{"compound": "CuCo₂SrO₄", "space_group": "P4/mmm", "method": "PBEsol+SOC", "magnetic moment per atom [μB per atom]": 0.62}
{"compound": "NiAs-type magnesium telluride", "system": "(0001) in-plane biaxial strain of +1.5%", "method": "r2SCAN", "mean atomic volume [Å3/atom]": 26.9, "lab value": "unstrained MgTe (P63mc): volume 33.00 Å³/atom (diffraction)"}
{"compound": "CdAg₃", "space_group": "Pm3̄m", "method": "PBEsol", "lowest zone-center optical phonon frequency (negative if imaginary) [cm⁻¹]": 106.9}
{"compound": "WSSe", "space_group": "R3m", "system": "at 4 GPa", "method": "DD-RSH-CAM", "calculated electronic band gap [eV]": 1.21, "lab value": "WSSe (R3m): optical gap 1.84 eV (film, 1 layer, photoluminescence band centre)"}
{"compound": "WLuO₄", "space_group": "P2/c", "system": "(010) in-plane biaxial strain of +2.4%", "method": "r2SCAN", "lowest zone-center optical phonon frequency (negative if imaginary) [cm⁻¹]": 84.63}
{"compound": "IrLa₆O₁₂", "space_group": "R3̄", "method": "r²SCAN+D3(BJ)-ATM", "remark": "doubtful", "me* [m_0]": 3.62}
{"compound": "copper indium telluride", "space_group": "I4̄2d", "system": "(110) in-plane biaxial strain of -1%", "method": "PBEsol", "mean atomic volume [Å3/atom]": 29.2, "lab value": "unstrained CuInTe2 (I-42d): volume 29.33 Å³/atom (diffraction)"}
{"compound": "Sr₂OI₂", "space_group": "Ibam", "system": "(100) in-plane biaxial strain of +2%", "method": "PBEsol", "static εr": 10.9}
{"compound": "Au₃La₃SbP₂H₃", "space_group": "R3", "method": "HSE06", "mean atomic volume [Å3/atom]": 18.8}
{"compound": "AuNaCs₂O", "space_group": "P4/mmm", "method": "PBEsol", "remark": "without LO-TO splitting", "highest-frequency Γ mode without LO–TO splitting [cm⁻¹]": 424}
{"compound": "CuNaC₂", "space_group": "P4/mmm", "system": "(110) in-plane biaxial strain of +2%", "method": "HSE06", "calculated electronic band gap [eV]": 2.13}
{"compound": "Ni₃Rh₂", "space_group": "I4/mmm", "method": "r2SCAN", "lattice parameter a [Å]": 2.599, "cell length c [Å]": 17.90, "D_calc [g/cm3]": 10.49, "average nearest-neighbor distance ⟨dNN⟩ [Å]": 2.542}
{"compound": "Ba2Cu3O5", "space_group": "Cmmm", "method": "r2SCAN", "N(E) within ~0.4 eV of EF [states/eV per atom]": 0.263, "maximum phonon frequency at Γ (simulation cell) [cm⁻¹]": 569.2}
{"compound": "LaYRu4", "space_group": "F-43m", "method": "r2SCAN", "mean atomic volume [Å3/atom]": 18.3}
{"compound": "NiPdP", "space_group": "P6̄2m", "method": "rVV10", "N(E) within ~0.4 eV of EF [states/eV per atom]": 0.586}
{"compound": "InGaK₂O₄", "space_group": "P2/m", "method": "MACE-MPA-0 (machine-learned potential)", "mean atomic volume [Å3/atom]": 13.9}
{"compound": "TiZr₂HfN₄", "space_group": "Pmm2", "method": "r2SCAN", "lattice parameter a [Å]": 3.177, "b lattice parameter [Å]": 4.503, "cell length c [Å]": 6.359, "D_calc [g/cm3]": 8.486, "average nearest-neighbor distance ⟨dNN⟩ [Å]": 2.214}
{"compound": "AlRuSc₂", "space_group": "Fm3̄m", "method": "LDA", "N(E) within ~0.2 eV of EF [states/eV per atom]": 0.537, "average Fermi velocity [10⁵ m/s]": 4.759}
{"compound": "barium metatantalate", "space_group": "Pbam", "method": "HSE06", "mean atomic volume [Å3/atom]": 13.9}
{"compound": "Pb₄Al₄Sc₃Y", "space_group": "Cm", "system": "keeping the YSc₃Al₄Ge₄ lattice", "method": "r2SCAN", "lowest zone-center optical phonon frequency (negative if imaginary) [cm⁻¹]": 67.58}
{"compound": "Ti₂Se", "space_group": "P6₃/mmc", "method": "optB86b-vdW", "E_f [eV/atom]": -0.75}
{"compound": "Zn2PAt", "space_group": "I-42d", "method": "PBEsol", "remark": "doubtful", "one-third of the trace of the high-frequency dielectric tensor": 8.672, "direction-averaged n(0)": 2.945}
{"compound": "pyrite-type zinc diselenide", "method": "PBEsol", "remark": "without LO-TO splitting", "highest-frequency Γ mode without LO–TO splitting [cm⁻¹]": 263}
{"compound": "Zr4AgSnC2", "space_group": "P-6m2", "method": "r²SCAN+D3(BJ)+SOC", "mean atomic volume [Å3/atom]": 17.5}